First-principles data

GGA-PBEsol predicts that tantalum incorporated on the niobium sublattice in orthorhombic TiNbGe4 (titanium niobium germanide) (F222, orthorhombic) (with 16.7% tantalum) has a N(E) within ~0.4 eV of EF of 0.355 states/eV per atom.
DFT-LDA predicts that a (001) film of MgMnGe (about 13 Å thick) (remark: doubtful) has a N(E) within ~0.2 eV of EF of 0.573 states/eV per atom and a spin polarisation in the vicinity of the Fermi level of -21.71 %.
GGA-PBEsol gives rhombohedral Co3Ge2S2 (R-3m, rhombohedral) a theoretical density of 6.955 g/cm³, a nearest-neighbor distance averaged over all atoms of 2.237 Å, a cell parameter a of 5.099 Å, a unit cell dimension c of 12.29 Å and an average distance from S to its 3 nearest neighbors of 2.118 Å.
GGA-PBEsol gives tetragonal Nb-Ni-Al compound NbNiAl2 (I-4m2, tetragonal) a N(E) within ~0.4 eV of EF of 0.813 states/eV per atom.
In the lab, LiNbO3 (R3c) shows a formation enthalpy of -1342 kJ/mol (rhombohedral, powder, 298 K, oxide melt solution calorimetry with thermochemical cycle). DFT-LDA gives ferroelectric LiNbO3 (remark: doubtful: it includes the strain energy of another functional's geometry) a heat of formation of -2.9 eV/atom.
HSE gives indium incorporated on the cadmium sublattice (site 6 of 8) in monoclinic ordered CdSe0.375Te0.625 (Pm, monoclinic) (with 6.25% indium) a theoretical electronic gap between occupied and empty levels of 0.000 eV.
vdW-DF2 predicts that the (1 1 0) face of orthorhombic TiWSi4 (titanium tungsten silicide) (F222, orthorhombic) (6.1 Å thick film) has a work function φ of 4.3 eV.
GGA-PBEsol predicts that Cu substituting for Zn (site 1 of 2) in MgCdZnO3 (P3m1) (25% Cu) has a cell parameter a of 3.333 Å, a unit cell dimension c of 16.44 Å, a doped-site bond distance d_avg, averaged over the 4 nearest neighbours of 1.979 Å and a relative change in mean atomic volume of -0.465 %.
Experimentally, bulk MgO (Fm-3m) has a band gap of 7.6 eV. HSE06@PBE predicts that the (10-10) face of wurtzite MgO (11.4 Å thick film) has a theoretical band-gap energy of 4.5 eV.
PET-OMat-S+D3(BJ) (machine-learned potential) predicts that tetragonal ordered Ba0.5Sr0.5Te (P4/mmm, tetragonal) has a volume per atom of 40 A^3/atom.
DFT-LDA gives a neutral arsenic vacancy in trigonal ordered Ga0.5In0.5As0.5Sb0.5 (P3m1, trigonal) (36-atom supercell, referenced to the pure elements) (remark: doubtful) a formation enthalpy of 2.2 eV.
PET-OMat-S (machine-learned potential) gives Sb substituting for S in S (P3121) (1 in 27) a substitution energy E_sub of 0.4 eV.
PBE+D3(BJ) predicts that monoclinic AlB3N2P2 (Cm, monoclinic) has a theoretical direct gap Eg,dir of 1.909 eV.
revPBE predicts that the (0 1 0) face of orthorhombic Ta2O5 (tantalum oxide) (Pmmn, orthorhombic) (19.7 Å thick film) has an ionization potential of 5.3 eV.
r²SCAN gives a neutral boron interstitial defect in cubic Ta-V-Mo compound TaV4Mo (F-43m, cubic) (24-atom supercell, referenced to the pure elements) (remark: doubtful: it includes the strain energy of another functional's geometry) a formation enthalpy of 1.0 eV.
DFT-LDA predicts that a 2D sheet of trigonal TiS2 (titanium sulfide) (P-3m1, trigonal) (number of layers: 3) (remark: doubtful) has a N(E) within ~0.2 eV of EF of 0.181 states/eV per atom.
GGA-PBEsol gives O substituting for N in Ti4CN (I-4m2) (1 in 5) a cell parameter a of 4.157 Å, a unit cell dimension c of 8.800 Å, a doped-site bond distance d_avg, averaged over the 6 nearest neighbours of 2.089 Å and a relative change in mean atomic volume of -0.119 %.
PBE+D3 gives the (0 1 0) face of orthorhombic Si2As2O (Cmc2_1, orthorhombic) (12.6 Å thick film) a theoretical band-gap energy of 0.5 eV.
GGA-PBEsol gives a neutral zinc vacancy (site 4 of 5) in trigonal CaZn5O6 (calcium zinc oxide) (P3m1, trigonal) (36-atom supercell, referenced to the pure elements) a formation enthalpy of 5.4 eV.
GGA-PBEsol gives the (11-20) face of trigonal ordered Al0.5Ga0.5N (P3m1, trigonal) (4.7 Å thick film) a conduction band minimum below the vacuum level of 3.9 eV.
DFT-LDA gives a neutral hydrogen interstitial defect in cubic Y-Rh compound YRh2 (Fd-3m, cubic) (24-site supercell, μ_Y at the Y-rich limit) (remark: doubtful: it includes the strain energy of another functional's geometry) a formation enthalpy of -0.2 eV.
PBE+D3(BJ) gives the (0 0 1) face of rock-salt LaTe (Fm-3m, cubic) (6.4 Å thick film) a work function φ of 3.2 eV.
In the lab, the (110) surface of Cu (Fm-3m) shows a work function of 4.48 eV (single crystal, (110) face, photoelectric yield). GGA-PBE predicts that the (1 1 0) face of cubic Cu (Fm-3m, cubic) (5.0 Å thick film) has a work function φ of 4.5 eV.
r²SCAN gives phosphorus incorporated on the sulfur sublattice (site 4 of 4) in 6R-TaS2 (1 out of 16) (remark: doubtful: it includes the strain energy of another functional's geometry) a substitution energy E_sub of 2.0 eV.